DFT results

cubic ZrO2 in Fm-3m was studied in r2SCAN+D3, where its TO phonon wavenumber at the Brillouin zone centre equals 251 cm^-1. Measurements on it find a zone-centre TO phonon of 354 cm⁻¹ (fluorite). MnP-type PtSi was studied in OFR2, where its volume per atom equals 15.0 Å³ per atom. In experiments on it, the volume is 14.79 Å³/atom (diffraction). Zr5Ge3 in P63/mcm was studied in rev-vdW-DF2, where its enthalpy of formation equals -0.83 eV atom⁻¹. inverse spinel MgFe2O4 in Imma was studied in revPBE+D3 (remark: D3 may have made this false), where its isotropic modulus of rigidity equals 70.6 GPa, its E_iso equals 185 GPa and its Poisson's ratio of a randomly oriented polycrystal equals 0.308. As measured, MgFe2O4 (alloy, Fd-3m) has a shear modulus of 80.1 GPa (ultrasonics at 300 MPa). Within MS2, tetragonal B2 C1 Lu1 Ni2 in I4/mmm is found to have a longitudinal acoustic velocity (vL) of 6.04 km/s, a transverse elastic wave velocity of 3.12 km/s and a ΘD of 471 K. Measurements on it find a Debye temperature of 360 K (calorimetric, specific heat). trigonal Br9 Rb3 Sb2 in P-3m1 (r2SCAN+rVV10 optimized structure) was studied in PBEsol-1/2, where its computed band-gap energy equals 2.82 eV. Measurements on Br9 Rb3 Sb2 (P-3m1) find an optical gap of 2.48 eV (at an unstated temperature). orpiment (As2S3) in P21/c was studied in OFR2, where its lattice parameter a equals 4.256 Å, its b equals 9.795 Å, its lattice constant c equals 12.174 Å and its beta equals 109.99 deg. As measured, As2S3 (P21/c) has a = 4.22, b = 9.57, c = 11.46 Å (monoclinic layered orpiment, powder XRD, on the paper's own axes). Within r2SCAN+D4, orthorhombic Hg1 O4 S1 in Pmn21 is found to have a computed smallest valence-to-conduction band separation at the same k-point of 2.50 eV. Ni3P in I-4 was studied in DFT (PBEsol), where its lattice parameter a equals 8.844 Å and its lattice constant c equals 4.319 Å. Measurements on it find a = 8.95, c = 4.386 Å (powder, X-ray diffraction). orthorhombic Cd1 Cs2 Ge3 S8 in P212121 (r2SCAN+rVV10 optimized structure) was studied in CAM-B3LYP, where its computed band-gap energy equals 6.16 eV. When it is measured, the band gap is 3.38 eV (orthorhombic). cubic RbBH4 in F-43m was studied in BEEF-vdW, where its elastic constant C33 equals 27.8 GPa, its elastic constant C44 equals 5.2 GPa and its elastic constant C66 equals 5.2 GPa. Ba2ZnWO6 in Fm-3m was studied in revTPSS, where its volume per atom equals 13.4 Å³ per atom. Measurements on it find a volume of 13.37 Å³/atom (diffraction). hexagonal Pb3 Sc5 in P63/mcm was studied in vdW-DF3-opt2, where its lattice parameter a equals 8.480 Å and its lattice constant c equals 6.127 Å. When it is measured, a = 8.467, c = 6.158 Å (diffraction). Within DFT-LDA, RbTi2(PO4)3 in R-3c is found to have an isotropic modulus of rigidity of 59.5 GPa, an E_iso of 155 GPa, a Poisson's ratio of a randomly oriented polycrystal of 0.300, an elastic constant C11 of 176 GPa, an elastic constant C12 of 75.9 GPa and an elastic constant C13 of 114 GPa. Within r2SCAN+D3, B1 RbBr is found to have a high-frequency dielectric constant of 2.44. In the lab, it shows an electronic permittivity of 2.34 (298 K). Within revTPSS, UAl3 in Pm-3m is found to have a lattice parameter a of 4.239 Å. When it is measured, a = 4.254 Å. Within DFT (PBE), cubic Mn3 Si1 in Fm-3m is found to have a volume per atom of 11.2 Å³ per atom. In experiments on it, the volume is 11.71 Å³/atom (diffraction). trigonal Bi2 O6 Sr1 in P-31m was studied in SCAN, where its computed smallest valence-to-conduction band separation at the same k-point equals 1.89 eV. Within RPBE, ε-Cu3Sn in Cmcm is found to have a lattice parameter a of 5.601 Å, a b of 49.271 Å and a lattice constant c of 4.380 Å. In the lab, it shows a = 5.52, b = 47.79, c = 4.333 Å (293 K, diffraction, on the paper's own axes). Within r2SCAN0, hexagonal B21 W5 in P63/m is found to have a volume per atom of 8.4 Å³ per atom. cubic Dy2O3 was studied in B3LYP, where its volume per atom equals 15.3 Å³ per atom. In the lab, it shows a volume of 15.01 Å³/atom (diffraction). hcp Re was studied in vdW-DF-cx, where its elastic constant C33 equals 710 GPa, its elastic constant C44 equals 165 GPa and its elastic constant C66 equals 180 GPa. As measured, it has a C33 of 683 GPa (hcp), a C44 of 168.5 GPa (hexagonal, single crystal, 293 K, ultrasonic) and a C66 of 171.4 GPa (hexagonal, single crystal, 298 K). NaCl-type UN was studied in HSE06 hybrid DFT, where its enthalpy of formation equals -1.67 eV atom⁻¹. In the lab, it shows a formation enthalpy of -290.8 kJ/mol (298 K). Within DFT (PBEsol), tetragonal Cu3 Sb1 Se4 in I-42m is found to have a lattice parameter a of 5.626 Å and a lattice constant c of 11.200 Å. As measured, it has a = 5.654 Å.